Computed values

| crystal | symmetry | system | theory | remark | result | experiment |
|---|---|---|---|---|---|---|
| (10-11) Ni4Zn surface | R-3m | film 4.3 angstroms in thickness | HISS | doubtful: the cells may differ in a second way, such as a distortion that only some of them made, so their differences needn't come from the stated change | work function φ 4.12 eV | - |
| AgZnGa | I4mm | - | DFT-PBEsol | - | N(E) within ~0.4 eV of E_F 0.231 states/eV per atom | - |
| MgPb3S4 | R-3m | - | DFT-r2SCAN | - | atomic volume 24.4 Å3/atom | - |
| CoNi2Cu2Al5 | P4mm | - | DFT-r2SCAN | - | unit-cell edge length a 2.914 Å; lattice parameter c 14.29 Å; crystal density 5.998 g/cc; average nearest-neighbor distance 2.489 Å; shortest nearest-neighbor distance 2.445 Å | - |
| (100) WTi3C4 surface | I4/mmm | film 10.7 angstroms in thickness | DFT-HSE06 | - | calculated electronic band gap 0.00 eV | - |
| (010) Y4AlCl5 surface | C2/m | film 7.5 angstroms in thickness | DFT-HSE06 | - | calculated smallest valence-to-conduction band gap at the same k-point 0.395 eV | - |
| Hf2Nb2VC5 | R-3m | Nb-site Ta, 1 out of 8 | DFT-HSE06 | doubtful: it includes the strain energy of another functional's geometry | ΔE_sub -0.37 eV | - |
| (010) Al5PAsSb3 surface | Imm2 | film 4.2 angstroms in thickness | DFT (LDA) | doubtful: it includes the strain energy of another functional's geometry | surface energy 0.66 J m⁻² | - |
| MgBeZn2O4 | I-42m | neutral Be-on-Zn antisite, relative to the pure elements, supercell of 40 atoms | LAK | doubtful: it includes the strain energy of another functional's geometry | defect formation enthalpy ΔH_f -2.03 eV | - |
| Ga4N2PSb | Amm2 | - | DFT-r2SCAN | - | calculated electronic band gap 0.00 eV | - |
| PbO2 | Pnma | O-site H (4-fold site), 1 out of 16 | DFT-r2SCAN | - | N(E) within ~0.4 eV of E_F 0.075 states/eV per atom | - |
| MoBiF6 | R-3 | Sb substituting for Bi, 1 in 4 | DFT-r2SCAN | - | unit-cell edge length a 5.376 Å; lattice parameter c 15.41 Å; avg. dopant–NN distance (6 neighbors) 2.209 Å; ΔV_atom/V_atom -0.964 % | - |
| CoNi2 | P-3m1 | (0001) surface, 12.0 Å film | DFT-r2SCAN | - | N(E) within ~0.2 eV of E_F 0.961 states/eV per atom; spin polarisation near the Fermi level -69.99 %; largest local magnetic moment (spin contribution) 1.933 Bohr magnetons | - |
| Mg3TiRh4 | R-3m | (10-10) surface, 6.3 Å film | DFT-PBEsol | - | work function φ 4.15 eV | - |
| TiAl7 | P2/m | Ti-site Zr, 1 out of 4 | PET-OMat-S (machine-learned potential) | - | ΔE_sub -0.05 eV | - |
| Sr2Si2S5O | I4/mmm | - | DFT-r2SCAN | - | crystal density 3.678 g/cc; average nearest-neighbor distance 2.334 Å; unit-cell edge length a 6.769 Å; lattice parameter c 8.035 Å; average distance from O to its 2 nearest neighbors 1.712 Å; average distance from S to its 2 nearest neighbors 2.390 Å | - |
| NdIr2Ge2 | P4/nmm | - | DFT-PBEsol | - | atomic volume 17.7 Å3/atom | - |
| (100) Pt7Ga2Sn surface | I4/mmm | film 8.1 angstroms in thickness | DFT-PBEsol | - | work function φ 5.03 eV | - |
| PtTeCl2 | - | free-standing 2D crystal | DFT-HSE06 | - | calculated largest eigenvalue gap in the neighborhood of the Fermi level 2.627 eV; calculated occupied-unoccupied gap 2.627 eV | - |
| (100) Ga3Al2P3Sb2 surface | Imm2 | film 6.1 angstroms in thickness | DFT-HSE06 | - | calculated smallest valence-to-conduction band gap at the same k-point 1.109 eV | - |
| Mo3Pd13 | Amm2 | Pd-site Ni (site 1 of 7), 1 out of 26 | DFT-HSE06 | - | N(E) within ~0.4 eV of E_F 0.576 states/eV per atom | - |
| Sr2PbGe2 | Cmmm | - | DFT-HSE06 | - | N(E) within ~0.4 eV of E_F 0.311 states/eV per atom | - |
| rocksalt InP | - | P-site Te, 1 out of 27 | DFT (LDA) | doubtful | N(E) within ~0.4 eV of E_F 0.417 states/eV per atom | - |
| monoclinic PbSeO4 | - | - | DFT-PBEsol | - | calculated electronic band gap 3.32 eV | band gap 4.3 eV (powder, diffuse reflectance) |
| (010) BaSI surface | C2/m | film 9.5 angstroms in thickness | DFT-PBEsol | - | surface energy 0.29 J m⁻² | - |
| KHBr2 | P63/mmc | - | DFT-HSE06 | - | unit-cell edge length a 5.178 Å; lattice parameter c 12.88 Å | - |
| β-Si3N4 | - | Si-site Nb, with 4.17% niobium | DFT-r2SCAN | doubtful: differences from other cells or methods may come from unequal k-meshes, smearings or other settings | largest local magnetic moment (spin contribution) 0.460 Bohr magnetons | - |
| (11-20) Ba2PtPdGa6 surface | R-3m | film 9.8 angstroms in thickness | DFT-r2SCAN | doubtful: the cell's symmetry or starting geometry may have kept it from a lower structure | N(E) within ~0.2 eV of E_F 0.403 states/eV per atom | - |
| (11-20) MoZnInF6 surface | P312 | film 8.2 angstroms in thickness | DFT-r2SCAN | - | surface energy 0.53 J m⁻² | - |
| Ba3SrSe3Te | Pmmm | - | MACE-MPA-0 (machine-learned potential) | - | atomic volume 37.5 Å3/atom | - |
| NbVSb4 | Cm | Nb-site Ti, 1 out of 6 | r2SCAN+SOC | - | N(E) within ~0.4 eV of E_F 0.350 states/eV per atom | - |
| Sr2Ba3CdPb2Te8 | C2/m | - | DFT (LDA) | doubtful | hole effective mass (harmonic mean over directions) 0.474 m₀ | - |